DFT results

MACE-MPA-0 (machine-learned potential) predicts that Ti4TeS3 [P-6m2] has a V/N of 16.2 Å³/atom.
LDA gives tellurium [P4/mmm] an electronic DOS in a window of about ±0.4 eV centered on the Fermi energy of 0.570 states/eV per atom.
rVV10 gives tsumoite (bismuth monotelluride) a D_calc of 7.695 g/cc, an average nearest-neighbor distance ⟨dNN⟩ of 3.156 Å, a unit-cell parameter a of 4.524 Å, a unit cell dimension c of 24.58 Å and a mean distance between the Bi site and its first-shell neighbors of 3.201 Å. Experimentally, BiTe (P-3m1) has a density of 8.23 g/cm³ (tsumoite) and a = 6.47 Å (298 K).
LDA gives HfTiTaN₃ [P3̄m1] (-0.75% biaxial strain in the (0001) plane) a V/N of 10.1 Å³/atom.
LDA gives CuIn5Se8 [P-42m] a formation enthalpy of -0.48 eV per atom.
PET-OMat-S (machine-learned potential) gives LaHf₃Bi₅ [P6̄2m] a V/N of 40.8 Å³/atom.
PBE+U predicts that Y₂CrFeO₆ [P2₁/c] has a V/N of 11.5 Å³/atom.
PBE predicts that HfWTaC₃ [P3̄m1] (at 15 GPa) has a unit-cell parameter a of 3.126 Å, a unit cell dimension c of 15.37 Å, a D_calc of 14.79 g/cc, an average nearest-neighbor distance ⟨dNN⟩ of 2.197 Å and a mean distance d_avg of the 6 nearest atoms from the Ta site of 2.206 Å.
PBE gives HfTaCSi [R3m] (+2.4% biaxial strain in the (0001) plane, other dimensions held) an electronic DOS in a window of about ±0.2 eV centered on the Fermi energy of 0.703 states/eV per atom, a mean Fermi velocity ⟨vF⟩ of 3.704 10⁵ m/s, an E_strain of 18.74 meV atom⁻¹ and an average in-plane stress (tensile positive) of 8.071 GPa.
PBE+D3(BJ) gives Sb2Te3 [R-3m] (-0.5% biaxial strain in the (0001) plane) (remark: without LO-TO splitting) a maximum zone-center phonon frequency (no LO-TO splitting) of 170 cm⁻¹. In experiments on unstrained Sb2Te3 (rhombohedral, R-3m), the highest zone-centre phonon is 165 cm⁻¹ (Raman spectroscopy).
CHGNet 0.3.0 (machine-learned potential) predicts that InGa₂ScN₄ [P3m1] (-1% uniaxial strain along [0001]) has an E_strain of 0.682 meV atom⁻¹ and a stress along the uniaxial loading direction (positive for tension) of -1.442 GPa.
PBEsol gives TiGe [P6₃mc] (on the lattice of SnGe) a calculated minimum direct energy gap of 0.572 eV.
PBEsol+SOC gives Ti₄Si₃Ge [P2/m] (+2% biaxial strain in the (100) plane) an electronic DOS in a window of about ±0.2 eV centered on the Fermi energy of 0.542 states/eV per atom.
PBEsol gives scheelite-type sodium rhenate(VII) (+2.4% biaxial strain in the (001) plane) a V/N of 14.3 Å³/atom.
r2SCAN+rVV10 predicts that SnMgO₂ [P4mm] has a calculated minimum direct energy gap of 2.279 eV.
PBEsol predicts that a free-standing 2D crystal of AuCuO₄Cl₂ has an E_vac − E_CBM of 5.59 eV.